formula, space group, method, remark, result, expt.
Ruddlesden–Popper Ba₃Sn₂O₇, -, "HSE06 with spin-orbit coupling where it matters, over all directions", -, CBM effective mass 0.38 mₑ, -
OsIr, "P-3m1, trigonal", r²SCAN, -, bulk modulus K 398 GPa, -
Ni3Zn2B, P4132, r²SCAN, -, G-modulus 62 GPa; elastic modulus 169 GPa, -
KBa₃CaB₃N₆, "R-3m, rhombohedral", HSE06, -, formation enthalpy -1.0 eV per atom, -
Cs3SiB11H2, I4mm, HSE06, -, calculated E_gap 0.6 eV, -
Ca₉Si₄O₁₆(O₂), "P2₁/c, monoclinic", HSE06, -, average volume per atom 14 Å³/atom, -
CrV2O5, Cmcm, r²SCAN, -, calculated E_gap 0.0 eV, -
LiZrTiTaC₂S₂, "R3m, rhombohedral", PBEsol, -, density 6.51 g/cm³; ΔE vs. competing phases 28 meV atom⁻¹; N(EF) 0.20 per eV per atom, -
Cu₂Si₂O₅, "P2/c, monoclinic", r2SCAN+U+rVV10, with most of the surface rearranged, surface energy weighted by Wulff facet area fractions 0.78 J m⁻²; dominant facet family's share of the equilibrium crystal shape (ECS) area 55 %; ECS flatness 2.54; elongation of the equilibrium crystal shape 1.12; sphericity of the Wulff shape 0.77; formation energy at a particle size of 5 nm -2.065 eV per atom, -
Y₆NiCuGe₄, "P2/c, monoclinic", r²SCAN, -, maximum magnetic moment on an individual atom 0.13 μB; magnetization 0.08 T; absolute value of the spin polarization at EF 26 %; FM stabilisation energy against the most favourable competing order 8 meV per magnetic atom, -
NiTcSi14N32, P-1, r²SCAN, -, G-modulus 329 GPa; elastic modulus 746 GPa, -
Nb₆Si₂O₁₁, "R-3m, rhombohedral", HSE06, -, calculated E_gap 0.8 eV, -
Na₂CaTaAs₃, "Pnma, orthorhombic", r²SCAN, -, magnetic moment 0.0 μB per atom, -
Ta4Ni3Os3Rh2, Pm, r²SCAN, -, average volume per atom 14 Å³/atom, -
garnet-type Ca₃Zn₃Te₂O₁₂, -, r2SCAN+rVV10, -, average volume per atom 12 Å³/atom, volume 12.60 Å³/atom (diffraction)
WSi₂P₄, "R3m, rhombohedral", r²SCAN, -, magnetic moment 0.0 μB per atom, -